Pd<sub>2</sub>Nb(110) slab (space group I4/mmm, tetragonal), 9.4 Å film; HSEsol; theoretical band gap 0.0 eV
SnAu<sub>2</sub>Gd<sub>2</sub> (space group P4/mbm, tetragonal); GGA-PBEsol; theoretical band gap 0.0 eV
SnGaNiSiO<sub>6</sub> (space group R3, rhombohedral); HSE12; theoretical band gap 0.0 eV
RuY<sub>3</sub>Ba(001) slab (space group Pmma, orthorhombic), 19.9 Å film; GGA-PBEsol; theoretical band gap 0.0 eV
AlCuMg<sub>2</sub>(110) slab (space group P4mm, tetragonal), 6.4 Å film; OFR2; theoretical band gap 0.0 eV
Ni<sub>2</sub>Co<sub>2</sub>Fe(11-20) slab (space group R3m, rhombohedral), 6.1 Å film; DFT-LDA; theoretical band gap 0.0 eV
NaAgF2 (space group C2/m), (100) surface, 8.2 Å film; HSEsol; theoretical band gap 3.6 eV
LiO3 (space group Imm2), (010) surface, 9.9 Å film; r²SCAN; theoretical band gap 0.0 eV
Heusler Co2MnGa (space group Fm-3m), (110) surface, 6.0 Å film; vdW-DF-cx; theoretical band gap 0.0 eV; vs observed: bulk Co2MnGa (L2_1 full Heusler, Fm-3m): band gap 0 eV (metallic, no gap)
AlRuLa<sub>2</sub>O<sub>6</sub>(11-20) slab (space group R-3, rhombohedral), 8.3 Å film; GGA-PBEsol; theoretical band gap 0.0 eV
InB<sub>3</sub>N<sub>4</sub>(11-20) slab (space group P3m1, trigonal), 5.5 Å film; HSE (remark: doubtful: the cells may differ in a second way, such as a distortion that only some of them made, so their differences needn't come from the stated change); theoretical band gap 2.0 eV
Sn<sub>2</sub>Rh(101) slab (space group I4/mcm, tetragonal), 6.4 Å film; r²SCAN+SOC; theoretical band gap 0.0 eV; vs observed: bulk Sn2Rh (C16, I4/mcm): band gap 0 eV (a metal, no gap)